First-principles data

DFT (r2SCAN) predicts that ordered YIn0.5Ga0.5S3 (P-6m2) (at 6 GPa) has a lattice parameter a of 4.137 Å, a lattice parameter c of 14.98 Å, a theoretical density of 4.149 g cm⁻³, a ⟨dNN⟩ of 2.473 Å, a shortest center-to-vertex distance in the S coordination polyhedron of 2.338 Å and a distance from S to its farthest first-shell neighbor of 2.727 Å.

DFT (PBE) predicts that alpha-AgSbS2 (C2/c) has a lattice parameter a of 12.92 Å, a unit-cell parameter b of 4.662 Å, a lattice parameter c of 13.26 Å, a theoretical density of 4.942 g cm⁻³, a ⟨dNN⟩ of 2.474 Å and a β (conventional cell) of 98.68 °. Experiment gives AgSbS2 (C2/c) a = 12.859, c = 13.227 Å (295 K, powder XRD, on the paper's own axes) and a density of 5.2 g/cm³ (miargyrite).

DFT (PBE) gives In2NAs (R3m) (+0.8% biaxial strain in the (0001) plane) a lattice parameter a of 3.969 Å, a lattice parameter c of 39.55 Å, a theoretical density of 5.881 g cm⁻³, a ⟨dNN⟩ of 2.352 Å, a shortest center-to-vertex distance in the As coordination polyhedron of 2.573 Å and a distance from As to its farthest first-shell neighbor of 2.693 Å.

DFT (PBEsol) predicts that ferroelectric TaLiO3 (R3c) (-2% uniaxial strain along [11-20]) has a lattice parameter a of 5.131 Å, a lattice parameter c of 13.86 Å, a theoretical density of 7.529 g cm⁻³, a ⟨dNN⟩ of 1.933 Å, a shortest center-to-vertex distance in the O coordination polyhedron of 1.912 Å and a distance from O to its farthest first-shell neighbor of 2.284 Å. Measurements on unstrained TaLiO3 (R3c) find a = 5.154, c = 13.784 Å (298 K, melt Ta/Li ratio 1.000) and a density of 7.454 g/cm³.

PBE+D3(BJ) predicts that SnTiSe4 (P3m1) (+1.5% uniaxial strain along [0001]) has a lattice parameter a of 3.671 Å, a lattice parameter c of 12.23 Å, a theoretical density of 5.611 g cm⁻³, a ⟨dNN⟩ of 2.637 Å, a shortest center-to-vertex distance in the Ti coordination polyhedron of 2.584 Å and a distance from Ti to its farthest first-shell neighbor of 2.592 Å.

r²SCAN+D3(BJ) predicts that AlB7N8 (Fmm2) (at 1 GPa) has a lattice parameter a of 5.167 Å, a unit-cell parameter b of 12.61 Å, a lattice parameter c of 8.950 Å, a theoretical density of 2.446 g cm⁻³, a ⟨dNN⟩ of 1.470 Å and a shortest center-to-vertex distance in the Al coordination polyhedron of 1.649 Å.

DFT (PBE) predicts that MgHfSi2O7 (C2) (-1.2% biaxial strain in the (010) plane) has a lattice parameter a of 6.500 Å, a unit-cell parameter b of 8.605 Å, a lattice parameter c of 4.704 Å, a theoretical density of 4.819 g cm⁻³, a ⟨dNN⟩ of 1.714 Å and a shortest center-to-vertex distance in the Hf coordination polyhedron of 2.054 Å.

DFT (PBEsol) gives NbV2TiO8 (Pmmm) (at 20 GPa) a lattice parameter a of 2.870 Å, a unit-cell parameter b of 6.344 Å, a lattice parameter c of 6.393 Å, a theoretical density of 5.287 g cm⁻³, a ⟨dNN⟩ of 1.902 Å and a shortest center-to-vertex distance in the V coordination polyhedron of 1.902 Å.